Computed values

AlHgIS (P3m1) | r²SCAN+D3(BJ) | frequency of the lowest Γ-point optical mode (negative values denote imaginary frequencies): 20.59 1/cm
F6LiNaTi (P312) | WC | mean atomic volume: 11.7 Å³/atom
FeHfRuSi (Imm2) | r2SCAN meta-GGA | mean atomic volume: 13.6 Å³/atom
Cu3Au-type Pt3V | HSE06 hybrid DFT | mean atomic volume: 14.8 Å³/atom; vs measured: volume 14.59 Å³/atom (diffraction)